Computed values

We ran PBEsol on cubic BaLaFe2O6 [Fm-3m, No. 225] (ferromagnetic (111) planes stacked antiferromagnetically) and found that its DOS within ~0.2 eV of EF is 0.299 states/eV per atom, its maximum spin magnetic moment on a single atom is 3.210 Bohr magnetons and its energy relative to the ferromagnetically initialized state is 264.9 meV per Fe atom.

We ran GW (G0W0 from PBE) on PbAl2HfO6 [P4/mmm] and found that its computed direct band gap is 4.288 eV.

When trigonal ordered WSe0.25Te1.75 [P3m1, No. 156] (-2% (0001) biaxial strain) is calculated with rev-vdW-DF2, the lattice parameter along the a axis is 3.435 angstrom, the c-axis length is 28.25 angstrom, the crystallographic density Dx is 9.818 g cm⁻³, the mean nearest-neighbour distance is 2.696 angstrom, the d_min(Te–first shell) is 2.721 angstrom and the d_max from Te to its first coordination shell is 2.729 angstrom.

When hexagonal CdS (cadmium sulfide) [P6_3mc, No. 186] is calculated with HSE06@PBE, the computed bandgap energy is 2.14 eV. In the lab, CdS (wurtzite, zincblende) shows a band gap of 2.42 eV (300 K, direct).

When orthorhombic Ga2AlAs3 [Imm2, No. 44] is calculated with PBEsol, the mean atomic volume is 22.8 Å³/atom.

We ran SevenNet-l3i5+D3(BJ) (machine-learned potential) on trigonal ZnAl2SnO6 [P-3m1, No. 164] (+1% (0001) biaxial strain) and found that its mean atomic volume is 11.2 Å³/atom.

When rhombohedral PbHgSe2 [R3m, No. 160] is calculated with revPBE+D3(BJ), the directionally averaged hole effective mass (harmonic mean) is 0.479 mₑ.

We ran PBEsol on rhombohedral Pb2F3Cl [R3m, No. 160] and found that its lowest zone-center optical phonon frequency (negative if imaginary) is 38.25 cm-1, its direction-averaged optical dielectric constant is 3.676, its polarization-averaged long-wavelength refractive index is 1.917 and its birefringence Δn (ne − no) is 0.021.

When tetragonal LaIrGe3 [I4mm, No. 107] (at 2 gigapascals) is calculated with PBE, the lattice parameter along the a axis is 4.446 angstrom, the c-axis length is 10.11 angstrom, the crystallographic density Dx is 9.123 g cm⁻³, the mean nearest-neighbour distance is 2.598 angstrom, the d_min(Ir–first shell) is 2.409 angstrom and the d_max from Ir to its first coordination shell is 2.464 angstrom. In the lab, LaIrGe3 (I4mm) at ambient pressure shows a = 4.434 Å (single crystal, 300 K, single-crystal X-ray diffraction).

When hexagonal ordered W0.5Mo0.5Te2 [P-6m2, No. 187] is calculated with rev-vdW-DF2, the computed direct band gap is 0.895 eV.

We ran PBE on trigonal Ga2Al4AsPSb4 [P3m1, No. 156] and found that its lattice parameter along the a axis is 4.259 angstrom, its c-axis length is 20.89 angstrom, its crystallographic density Dx is 4.253 g cm⁻³, its mean nearest-neighbour distance is 2.561 angstrom, its d_min(As–first shell) is 2.498 angstrom and its d_max from As to its first coordination shell is 2.566 angstrom.

When wurtzite indium nitride is calculated with GFN1-xTB (tight binding), the C44 is 22.83 GPa, the ν (Hill average) is 0.335, the Vickers hardness predicted by an empirical model is 4.311 GPa, the longitudinal wave velocity of the polycrystalline aggregate is 4.326 km/s, the polycrystalline shear wave velocity is 2.156 km/s and the Debye temperature from elastic wave velocities is 277.9 K. Experiment gives it a Vickers hardness of 11.2 GPa and a Debye temperature of 660 K (calorimetric, fit over narrow temperature range, heat capacity Debye fit). Experiment gives InN (P63mc) a C44 of 55 GPa (film, grazing-incidence inelastic x-ray scattering).

We ran PBEsol on cubic Ca2FeCoO6 [Fm-3m, No. 225] and found that its net magnetic moment μ is 0.53 μB/atom.

When Ca4Al6O12S [I-43m] is calculated with PW91 (remark: doubtful: it includes the strain energy of another functional's geometry), the ΔHf is -3.02 eV atom⁻¹.

We ran PBE on MnFePtPd [Pmmm] (on the lattice of MnFePtNi) and found that its net magnetic moment μ is 1.68 μB/atom.

When ZrVHg [I4mm] is calculated with PBE, the computed bandgap energy is 0.00 eV.

We ran SevenNet-l3i5 (machine-learned potential) on tetragonal Ta2PtCu [P4/mmm, No. 123] and found that its bulk modulus K is 189 GPa.

We ran HSE06 on trigonal VSnS3Se [P3m1, No. 156] and found that its net magnetic moment μ is 0.17 μB/atom.

When tetragonal CaNi2As2 [I4/mmm, No. 139] is calculated with PBEsol, the DOS within ~0.2 eV of EF is 0.485 states/eV per atom, the direction-averaged Drude plasma frequency is 4.808 eV, the Drude ħω_p (ab-plane component) is 4.241 eV, the bare c-axis plasma frequency ωp,c is 5.779 eV, the bulk resistivity × MFP, directional mean is 12.06 10⁻¹⁶ Ω m² and the ρλ perpendicular to the c-axis is 14.68 10⁻¹⁶ Ω m². When it is measured, the plasma energy is 4.34 eV (single crystal, in the basal plane, 300 K, ab-plane reflectance).

We ran PBE on monoclinic ordered Ge0.125Si0.875 [Pm, No. 6] and found that its ΔHf is 0.01 eV atom⁻¹.

When GaSbO4 [P3121] is calculated with HSE06@PBE, the computed bandgap energy is 3.85 eV.

When an ultrathin sheet of MgBr2 (magnesium bromide) is calculated with HSE06@PBE, the E_vac − E_CBM is 2.55 eV.

We ran PBE on hexagonal ordered Pd2Ge0.5Si0.5 [P-6m2, No. 187] (at 4.5 gigapascals) and found that its (V − V0)/V0 is -2.668 %.

When rhombohedral ordered Zn0.5Hg0.5Te [R3m, No. 160] (+2% (0001) biaxial strain) is calculated with PBE, the lattice parameter along the a axis is 4.615 angstrom, the c-axis length is 21.95 angstrom, the crystallographic density Dx is 6.413 g cm⁻³, the mean nearest-neighbour distance is 2.740 angstrom, the d_min(Te–first shell) is 2.667 angstrom and the d_max from Te to its first coordination shell is 2.859 angstrom.

When monoclinic ordered Hf0.5Zr0.5Cl4 [P2, No. 3] is calculated with PBE+D3(BJ), the mean atomic volume is 27.4 Å³/atom.

When tetragonal Ga2AlSb3 [I-4m2, No. 119] is calculated with PW91 (remark: doubtful: it includes the strain energy of another functional's geometry), the ΔHf is -0.18 eV atom⁻¹.

When ErYAgCd [F-43m] is calculated with PET-OMat-S (machine-learned potential), the ΔHf is -0.34 eV atom⁻¹.

When trigonal BaBeSe2 [P3m1, No. 156] is calculated with PET-OMat-S+D3(BJ) (machine-learned potential) (remark: without LO-TO splitting), the highest phonon wavenumber at q = 0 (without LO–TO splitting) is 498 cm-1.

When Cr2OSe [P-4m2] (spins alternating (110) planes) is calculated with LDA, the mean atomic volume is 14.6 Å³/atom.

We ran SevenNet-0 (machine-learned potential) on Sc3Ti2N3O4 [I-4m2] and found that its lowest zone-center optical phonon frequency (negative if imaginary) is -248.3 cm-1.

We ran PET-OMAD-S (machine-learned potential) on tetragonal YScGa2N4 [P4/mmm, No. 123] and found that its ΔHf is -0.90 eV atom⁻¹.

When SnGe2SiO8 [Cmm2] (-2% biaxial strain in the (001) plane) is calculated with HSE06@PBE, the computed bandgap energy is 3.45 eV.